Simulation summary

BaSrSc₄O₈ (P-31m) by r2SCAN meta-GGA → volume 16.7 Å³/atom
Sr₄MgZn₃Ge₄ (C2/c) by PET-OMat-S (machine-learned potential) → volume 25.8 Å³/atom
CoNiCu₆ (P4/mmm) by DFT (PBEsol) → volume 11.1 Å³/atom
C₂₆H₁₆O₂ (P2₁/c), +1% biaxial strain in the (010) plane by rVV10 → volume 9.7 Å³/atom [observed: unstrained C26H16O2 (P21/c): volume 10.26 Å³/atom (296 K, diffraction)]
YLuCl₂Br₄ (C2) by r2SCAN+D3(BJ) → volume 32.8 Å³/atom
ScBiO4 (Cmmm), +0.5% biaxial strain in the (010) plane by DFT (PBEsol) → volume 13.0 Å³/atom
MnBi2Ta2O9 (Cmc21) by PBE+U → volume 13.4 Å³/atom
Ca4SSe3 (Cmmm) by r2SCAN meta-GGA → volume 25.5 Å³/atom
Mn2Fe3Pt2Ni (Pmm2) by r2SCAN meta-GGA (remark: not the ground state) → volume 13.6 Å³/atom
C₄H₈N₂S₂ (C2/c), at 2 GPa by r2SCAN+rVV10 → volume 8.4 Å³/atom [observed: C4H8N2S2 (C2/c) at ambient pressure: volume 9.57 Å³/atom (273 K, diffraction)]
δ′-niobium mononitride (P6₃/mmc), -1.5% uniaxial strain along [11-20] by optB88-vdW → volume 10.8 Å³/atom [observed: unstrained NbN (P63/mmc): volume 10.55 Å³/atom (diffraction)]
Zr₈C₄O (P-4m2), +1% biaxial strain in the (001) plane by SevenNet-0 (machine-learned potential) → volume 16.2 Å³/atom
Hf₂ZrSiO₈ (Pm) by MACE-MPA-0 (machine-learned potential) → volume 19.0 Å³/atom
hexagonal lithium peroxide (P6₃/mmc), started as P63/mmc by MACE-MPA-0 (machine-learned potential) → volume 8.7 Å³/atom [observed: volume 8.47 Å³/atom (diffraction)]
ordered Mg₁.₅Zn₀.₅Au (Cmmm), -3% uniaxial strain along [010] by SevenNet-l3i5 (machine-learned potential) → volume 17.9 Å³/atom
COS (R3m), at 3 GPa by PET-OMat-S+D3(BJ) (machine-learned potential) → volume 16.9 Å³/atom
NbTa₃Co₇Cu (P3m1) by DFT (PBEsol) → volume 12.3 Å³/atom
Pb₂MgSn₂S₅ (R-3m) by HSE06 hybrid DFT → volume 24.0 Å³/atom
CeIr₃ (R-3m), -0.8% uniaxial strain along [11-20] by BEEF-vdW → volume 18.3 Å³/atom [observed: unstrained CeIr3 (R-3m): volume 17.65 Å³/atom (diffraction)]
Ag₂Zn₂AlGaSe₆ (P1), -3% uniaxial strain along [010] by HSE06 hybrid DFT → volume 24.1 Å³/atom
AlGa₅N₅As (P-6m2) by r2SCAN+D3(BJ) → volume 14.1 Å³/atom
K2Ti4O9 (C2/m) by DFT (PBEsol) → volume 13.2 Å³/atom
CoAg₄Ni₃ (Pm) by PET-OMat-S (machine-learned potential) → volume 14.4 Å³/atom
LaInS2 (R-3m), +1.5% biaxial strain in the (0001) plane by HSE06 hybrid DFT → volume 29.5 Å³/atom
MoPd (Pmma) by OFR2 → volume 14.8 Å³/atom
Be4ZnTe5 (R-3m) by DFT (PBEsol) → volume 19.5 Å³/atom
RuRh (P-3m1), +2% uniaxial strain along [11-20] by DFT (PBEsol) → volume 13.6 Å³/atom
ScAl2 (P6/mmm) by DFT (PBEsol) → volume 18.0 Å³/atom
LiS₈ (Cm) by r2SCAN meta-GGA → volume 22.1 Å³/atom
CaIn₂Te₄ (I422), -3% biaxial strain in the (001) plane by HSE06 hybrid DFT → volume 32.6 Å³/atom
BeSiSb2 (Aem2) by TM → volume 24.0 Å³/atom
Ca₂Cu₂ZnO₂S₂ (I4/mmm), +1.5% biaxial strain in the (100) plane by DFT (PBEsol) → volume 14.5 Å³/atom